Simulation summary

crystal	symmetry	case	theory	remark	result	experimental value
monoclinic titanium orthosilicate (TiSiO₄)	C2	-1% biaxial strain in the (010) plane	WC	doubtful	harmonic mean of the directional hole effective masses 2.101 m_0	-
GeBi₂Te₄	-	nanosheet	GGA-PBEsol	-	ionization potential 5.2 eV	-
tetragonal potassium copper vanadium nitride KCuVN₂	P4̄m2	-0.5% biaxial strain in the (001) plane	SevenNet-0 (machine-learned potential)	-	elastic strain energy 0.341 meV per atom; average in-plane stress (σ_xx + σ_yy)/2 (tensile > 0) -0.724 GPa	-
cubic germanium telluride	Fm3̄m	-	GGA-PBE	-	mean atomic volume 28 Å³/atom	volume 27.16 Å³/atom (diffraction)
monoclinic WMoGeSi₃	Cm	+3% uniaxial strain along [100]	GGA-PBEsol	-	N(E) within ~0.2 eV of E_F 0.159 states/eV per atom; elastic strain energy 16.23 meV per atom; stress along the uniaxial loading direction (positive for tension) 12.18 GPa	-
orthorhombic iron carbide (Fe₃C)	Pnma	+0.75% biaxial strain in the (100) plane	GGA-PBEsol	-	mean atomic volume 9 Å³/atom	unstrained Fe3C (Pnma): volume 9.67 Å³/atom (140 K, diffraction)
orthorhombic vanadium tantalum niobium sulfide VTa₂NbS₈	Pmmm	-1% biaxial strain in the (001) plane	PET-OMat-S (machine-learned potential)	-	elastic strain energy 3.316 meV per atom; average in-plane stress (σ_xx + σ_yy)/2 (tensile > 0) -2.715 GPa	-
orthorhombic ordered NbAs₀.₅P₀.₅	Imm2	-1% uniaxial strain along [100]	TPSS	doubtful	N(E) within ~0.2 eV of E_F 0.177 states/eV per atom	-
Ta2NbC3	P-62m	at 4 GPa	AM05	-	electronic DOS g(E_F) 0.658 states/eV per atom	-
monoclinic hafnium vanadium molybdenum nitride HfV₂MoN₄	P2/m	-1.6% biaxial strain in the (001) plane	SevenNet-l3i5 (machine-learned potential)	-	mean atomic volume 10 Å³/atom	-
trigonal lanthanum scandium aluminum oxide LaScAl₂O₆	P3̄m1	-	PW91	-	harmonic mean of the directional hole effective masses 1.757 m_0	-
L10 NiPt	-	-	GGA-PBE	-	net spin moment 0.5 μ_B/atom	NiPt (disordered, Fm-3m): saturation moment per atom 0.25 μB (disordered, vibrating sample magnetometer)